{"compound": "PtCu2", "space_group": "P21/m", "system": "(100) slab, 8.9 Å thick layer", "method": "WC", "calculated E_gap [eV]": 0.00}
{"compound": "Al3PAs2", "space_group": "P3m1", "system": "(11-20) slab, 4.0 Å thick layer", "method": "HSEsol", "calculated E_gap [eV]": 2.82}
{"compound": "SnSi2O6", "space_group": "C2/c", "method": "PBE", "calculated E_gap [eV]": 3.04}
{"compound": "Sb2Se3", "space_group": "Pnma", "system": "atomically thin sheet, 4 ML", "expt.": "bulk Sb2Se3 (Pnma): band gap 1.15 eV", "method": "HSE06@PBE", "calculated E_gap [eV]": 1.20}
{"compound": "GaAlNP", "space_group": "P3m1", "system": "(11-20) slab, 7.0 Å thick layer", "method": "HSE06", "calculated E_gap [eV]": 2.03}
{"compound": "ordered Ga0.8Al0.2As0.1P0.3Sb0.6", "space_group": "P1", "method": "PBE+D3", "calculated E_gap [eV]": 0.27}
{"compound": "M-YTaO4", "space_group": "C2/c", "expt.": "band gap 5.0 eV (transmittance)", "method": "HSE06@PBE", "calculated E_gap [eV]": 5.92}
{"compound": "Sc2YInAl2N6", "space_group": "P1", "method": "PBE", "calculated E_gap [eV]": 2.43}
{"compound": "AuAg3", "space_group": "P63/mmc", "method": "PBEsol", "calculated E_gap [eV]": 0.00}
{"compound": "Al2NP", "space_group": "P3m1", "method": "LAK", "calculated E_gap [eV]": 0.29}
{"compound": "Zr3Ga2", "space_group": "P4/mbm", "system": "(100) slab, 10.9 Å thick layer", "method": "RPBE", "calculated E_gap [eV]": 0.00}
{"compound": "ordered Hf0.5Ti0.5Si", "system": "(100)-oriented slab, thickness: approx. 7 Å, indexing: ordered cell, substitution: W for outermost Ti", "method": "PBE", "calculated E_gap [eV]": 0.00}
{"compound": "antifluorite Li2Se", "space_group": "Fm-3m", "system": "(111) surface, 13.7 Å film", "method": "PBEsol+D3(BJ)", "calculated E_gap [eV]": 3.33}
{"compound": "ordered GaTe0.5Se0.5", "space_group": "P63mc", "system": "atomically thin sheet, 2 ML", "expt.": "GaTe0.5Se0.5 (alloy, monoclinic, C2/m): band gap 1.8 eV (nanostructure, photoluminescence)", "method": "revTPSS", "calculated E_gap [eV]": 1.11}
{"compound": "KSnAs", "space_group": "P63mc", "system": "(10-10) slab, 14.2 Å thick layer", "expt.": "bulk KSnAs (P63mc): optical gap 0.65 eV (from a Tauc plot for an indirect gap, at an unstated temperature, by diffuse reflectance)", "method": "rev-vdW-DF2", "calculated E_gap [eV]": 0.00}
{"compound": "antifluorite Li2S", "space_group": "Fm-3m", "system": "(111) slab, 13.2 Å thick layer", "method": "HSE03", "calculated E_gap [eV]": 4.20}
{"compound": "Ga2AlP3", "space_group": "P3m1", "method": "HSE06@PBE", "calculated E_gap [eV]": 2.25}
{"compound": "ordered ZnSe0.25Te0.375S0.375", "space_group": "Pm", "method": "HSE06+D3(BJ)", "calculated E_gap [eV]": 1.87}
{"compound": "Tl3Cl2I", "space_group": "P-6m2", "system": "(11-20) surface, 4.6 Å film", "method": "PBE", "calculated E_gap [eV]": 2.82}
{"compound": "Na2Cd3Se3S", "space_group": "R3m", "method": "HSE06@PBE", "calculated E_gap [eV]": 1.83}
{"compound": "AsSbSTe2", "space_group": "R3m", "system": "atomically thin sheet, 3 ML", "method": "GLLB-SC", "calculated E_gap [eV]": 0.81}
{"compound": "LaScTa2O8", "space_group": "C2", "method": "PBE+rVV10L", "calculated E_gap [eV]": 3.73}
{"compound": "wolframite InNbO4", "system": "(001) slab, 7.7 Å thick layer", "method": "PBEsol", "calculated E_gap [eV]": 2.57}
{"compound": "ZrN", "space_group": "P63/mmc", "system": "(10-10) slab, 13.8 Å thick layer", "expt.": "bulk ZrN (phase not stated): band gap 0 eV (metallic, no gap)", "method": "rev-vdW-DF2", "calculated E_gap [eV]": 0.00}
{"compound": "Zr2TiSiO8", "space_group": "I-4m2", "method": "GW (G0W0 from PBE)", "calculated E_gap [eV]": 5.62}
{"compound": "CaReH9", "space_group": "P63/mmc", "method": "HSE06@PBE", "calculated E_gap [eV]": 4.44}
{"compound": "AlBN2", "space_group": "P-4m2", "method": "PBE", "calculated E_gap [eV]": 3.05}
{"compound": "TaVNb2S8", "system": "atomically thin sheet", "method": "PBE", "calculated E_gap [eV]": 0.00}
{"compound": "ordered Mg0.5Zn0.5Se", "space_group": "P63mc", "system": "(10-10) slab, 7.2 Å thick layer", "method": "HSE06", "calculated E_gap [eV]": 2.84}
{"compound": "ordered In0.5Al0.5Se", "system": "atomically thin sheet", "method": "HSE06@PBE", "calculated E_gap [eV]": 2.31}
{"compound": "Heusler ScCu2In", "system": "(110) slab, 6.7 Å thick layer", "method": "PBE", "calculated E_gap [eV]": 0.00}
{"compound": "Mg2AsCl", "space_group": "R3m", "system": "(11-20) slab, 6.5 Å thick layer", "method": "HSE06", "calculated E_gap [eV]": 1.32}